AM05 run on Ti3Fe2Pd, (110) film, about 8 Å thick (on the ordered crystal's own axes) finished: density of states within about 0.2 eV of the Fermi level = 0.801 states/eV per atom
HSE12s run on KSnFBr2 [P21/m], atomically thin sheet, 1 layer finished: computed band gap = 3.97 eV
LDA run on TiCrAs [P-62m], neutral Cr-on-As antisite (next to 3 Cr and 6 Ti), 27-atom cell, from the pure elements (remark: doubtful: it includes the strain energy of another functional's geometry) finished: formation energy = 3.39 eV
r2SCAN-L run on Ir6SnGe [I-42m] (remark: doubtful: it includes the strain energy of another functional's geometry) finished: energy of mixing from Ir3Ge and Ir3Sn in the I4/mcm structure = 26.61 meV/atom
TPSS run on LiSnAs [R-3m] finished: formation energy = -0.42 eV/atom
r2SCAN run on Cs2AgAuCl2F4 [Fmmm] finished: volume = 23.0 Å³/atom
HSE06 run on Pb3CdSn2S6 [P-1], neutral Pb vacancy (site 2 of 2), 36-atom cell, from the pure elements (remark: doubtful: it includes the strain energy of another functional's geometry) finished: formation energy = 0.89 eV
TASK run on Hg3AsS4Br [P63mc], Bi on the Hg site, 1 in 12 finished: computed widest gap near the Fermi level = 2.010 eV, computed gap between filled and empty levels = 0.000 eV [observed: undoped Hg3AsS4Br (P63mc): band gap = 2.43 eV (optical absorption)]